According to HSE06, corrected for spin-orbit coupling, cubic cesium sodium bismuth chloride (Cs2NaBiCl6) (#225) has a ΔH_f of -1.67 eV atom⁻¹. According to HSE06, corrected for spin-orbit coupling, orthorhombic CePt (#63) has a ΔH_f of -1.27 eV atom⁻¹. In experiments on it, the formation enthalpy is -207.6 kJ/mol (298 K, high temperature calorimetry). At the optB86b-vdW level, C14 CaMg2 shows a ΔH_f of -0.14 eV atom⁻¹. In the lab, CaMg2 (P63/mmc) shows a formation enthalpy of -39.4 kJ/mol (by acid solution calorimetry). According to optB86b-vdW, tetragonal pentavanadium trisilicide has a ΔH_f of -0.57 eV atom⁻¹. In the lab, it shows a formation enthalpy of -400 kJ/mol (298 K). According to HSE06+D3, K4Nb6O17 (Pna21) has a ΔH_f of -2.64 eV atom⁻¹. At the r2SCAN+rVV10 level, Zr2Ag (I4/mmm) shows a ΔH_f of -0.10 eV atom⁻¹. According to optB88-vdW, orthorhombic rhenium(VII) oxide (Re2O7) (#19) has a ΔH_f of -1.72 eV atom⁻¹. Experiment gives it a formation enthalpy of -1243 kJ/mol (298 K). According to vdW-DF2, Ca2MgSi2O7 (P-421m) has a ΔH_f of -3.25 eV atom⁻¹. When it is measured, the formation enthalpy is -926.2 kcal/mol (akermanite, 298 K).